crystal & space group & case & functional & remark & result & lab value \\
\hline
V₇Cu & Im-3m & - & DFT (r2SCAN) & - & electronic DOS in a window of about ±0.2 eV centered on the Fermi energy 1.300 states/eV per atom; Hill-averaged shear modulus G_H 42.26 GPa; Young's modulus E in the Hill approximation 118.1 GPa; C11 271.6 GPa; C12 151.1 GPa; C44 33.21 GPa & - \\
Sc₄PtNi₂Ga & R-3m & - & TM & doubtful: it includes the strain energy of another functional's geometry & ΔE_f -0.67 eV/atom & - \\
chalcopyrite CdSnP₂ & - & (100) biaxial strain, ε = +1% & hybrid DFT (HSE06) & - & mean atomic volume 25.7 Å³/atom & - \\
FeGaSi2 & Cmcm & - & PBEsol+DMFT & - & largest screened d-shell local moment in the paramagnetic phase 0.091 μ_B; largest instantaneous d-electron local moment 1.600 μ_B; quasiparticle mass enhancement 1.162 & - \\
Tl₃AsS₃ & R3m & (0001) biaxial strain, ε = -0.8% & DFT-PBEsol & - & strain perpendicular to the (0001) plane 0.935 % & - \\
Hf5Si2N3 & R-3m & - & DFT-PBEsol & - & mean atomic volume 13.9 Å³/atom & - \\
Au₄Zn₄Ge & I4/mmm & - & r2SCAN+SOC & - & ΔE_f -0.04 eV/atom & - \\
Mg₂Cd₂ZnTe₅ & Imm2 & - & DFT-PBEsol & - & directionally averaged hole effective mass (harmonic mean) 0.286 m_0; Hill-averaged shear modulus G_H 14.24 GPa; Young's modulus E in the Hill approximation 38.26 GPa; median optical excitation energy 4.414 eV; Poisson's ratio (Voigt–Reuss–Hill average) 0.344 & - \\
Y₃CoAl₃Si₂ & P-62m & under +4.5% shear between [0001] and [1-100] & N12 & - & electronic DOS in a window of about ±0.2 eV centered on the Fermi energy 0.288 states/eV per atom; E_strained − E_unstrained 13.75 meV per atom; τ_shear 5.404 GPa & - \\
HfPd₉Ga₂ & P4/mmm & keeping the HfPd₉Sn₂ lattice & DFT (r2SCAN) & - & theoretical E_g 0.00 eV & - \\
CS2 & Pnma & at 0.5 GPa & HSE06+D3 & - & distance from sulfur to the furthest atom in its first coordination sphere 1.541 angstrom; dilatation ΔV/V -9.827 % & - \\
Ge₂SSe & Pmn2₁ & - & GW (G₀W₀@PBE) & - & theoretical E_g 1.31 eV & Ge2SSe (alloy, Pnma): band gap 1.38 eV (polarised absorption and photoreflectance) \\
In₆GaAs₇ & R3 & keeping the In₆GaP₇ lattice & r2SCAN0 & - & theoretical lowest direct band-gap energy E_dir 2.042 eV & - \\
Ti₃MoAl₂ & P4/mmm & at 6 GPa & LAK & - & mean atomic volume 15.9 Å³/atom & - \\
LaBi₂O₄Cl & P4/mmm & (001) biaxial strain, ε = +1% & PBEsol+D3(BJ)-ATM & - & mean atomic volume 17.1 Å³/atom & - \\
LaRu2Ga & Cmcm & - & vdW-DF-cx & - & theoretical E_g 0.00 eV & - \\
RuNi3GeSi3 & R3 & - & DFT-PBEsol & - & theoretical E_g 0.00 eV & - \\
CoRh₂Al₂ & I4/mmm & - & v2-sregTM & - & magnetic moment 0.47 μ_B/atom & - \\
CoPt₂Pd₅ & I4/mmm & - & EAM (force field) & - & lowest optical phonon frequency at Γ (imaginary shown as negative) 92.16 1/cm & - \\
Fe₆NiPtN₂ & P4/mmm & P4/mmm chemical order, 33% hetero-pairs & DFT (r2SCAN) & - & mean atomic volume 11.1 Å³/atom & - \\
MoMnTe4 & P-3m1 & - & r2SCAN+rVV10 & - & mean atomic volume 26.5 Å³/atom & - \\
Cd2AlIn3S8 & R-3m & - & DFT-PBEsol & - & electron effective mass 0.13 m_0 & - \\
C₈H₆N₂S₆ & P2₁/c & - & optB88-vdW & - & electron effective mass 0.79 m_0 & - \\
alpha-B₂O₃ & - & +3% [0001] uniaxial strain, lateral dimensions fixed & DFT-PBEsol & - & electron effective mass 1.58 m_0 & - \\
PdIn₂Br₄Cl₂ & I4/mmm & - & hybrid DFT (HSE06) & - & mean atomic volume 29.8 Å³/atom & - \\
MgTiFe₄ & F-43m & - & r2SCAN+rVV10 & doubtful & C44 84.31 GPa; maximum atom-resolved spin moment 2.487 μ_B; orbital moment of the most magnetic element 0.047 μ_B; Poisson's ratio (Voigt–Reuss–Hill average) 0.246; longitudinal acoustic velocity (polycrystalline average) 5.667 km/s; polycrystalline transverse sound velocity 3.288 km/s & - \\
TlLuTe2 & P63/mmc & - & DFT (r2SCAN) & - & Debye temperature from elastic wave velocities 164.7 K & - \\
Sr2CoAl & R3m & - & DFT (r2SCAN) & - & Debye temperature from elastic wave velocities 161.8 K & - \\
RuIn₃ & P4₂/mnm & - & SevenNet-0 (machine-learned potential) & - & compression modulus 72 GPa & - \\
Sr₄PBiSe & I4mm & - & hybrid DFT (HSE06) & - & mean atomic volume 37.4 Å³/atom & - \\
Pb₅Ge₂Sn₃ & Imm2 & (010) biaxial strain, ε = +1% & PET-MAD-S 1.6 (machine-learned potential) & - & E_strained − E_unstrained 1.457 meV per atom; mean biaxial stress (tension positive) 0.648 GPa & - \\
CaZnGe2O6 & R-3 & - & hybrid DFT (HSE06) & - & Debye temperature from elastic wave velocities 524.2 K & - \\